{"formula": "Pd₃PtSi₈", "sg": "Pm-3m", "xc": "AM05", "volume [Å³ per atom]": 16}
{"formula": "MgZn₃O₄", "sg": "P-43m", "xc": "r²SCAN", "volume [Å³ per atom]": 12}
{"formula": "AgLa₂Y", "sg": "I-4m2", "xc": "r²SCAN", "volume [Å³ per atom]": 30}
{"formula": "RbMgSbCl6", "sg": "P312", "xc": "r²SCAN", "volume [Å³ per atom]": 32}
{"formula": "MgTaCo2", "sg": "P4/mmm", "xc": "MACE-MPA-0 (machine-learned potential)", "volume [Å³ per atom]": 14}
{"formula": "NdIr₂", "sg": "Fd-3m", "expt.": "volume = 18.33 Å³/atom (diffraction)", "xc": "r²SCAN", "volume [Å³ per atom]": 18}
{"formula": "BaPtBiO6", "sg": "P312", "xc": "TM", "volume [Å³ per atom]": 16}
{"formula": "Cs₂K₂OAt₂", "sg": "I4/mmm", "xc": "r²SCAN", "volume [Å³ per atom]": 42}
{"formula": "NbWCN", "sg": "Pm", "xc": "MACE-MPA-0 (machine-learned potential)", "volume [Å³ per atom]": 11}
{"formula": "ZnGaNO", "sg": "Pmc21", "xc": "r²SCAN", "volume [Å³ per atom]": 12}
{"formula": "PtRhAl₂", "sg": "I-4m2", "xc": "SevenNet-l3i5 (machine-learned potential)", "volume [Å³ per atom]": 14}
{"formula": "Sn6Si3Ge", "sg": "R3m", "case": "at 6 GPa", "xc": "PET-OMAD-S (machine-learned potential)", "volume [Å³ per atom]": 26}
{"formula": "WRuNi₂", "sg": "I-4m2", "xc": "HSE12s", "volume [Å³ per atom]": 12}
{"formula": "Cu3AsTe4", "sg": "I-42m", "case": "-1% uniaxial strain along [100]", "xc": "PET-OMat-S (machine-learned potential)", "volume [Å³ per atom]": 27}
{"formula": "Cu₇P", "sg": "Fm-3m", "xc": "GGA-PBEsol", "volume [Å³ per atom]": 11}
{"formula": "LaTaAs", "sg": "P4/nmm", "xc": "HSE", "volume [Å³ per atom]": 23}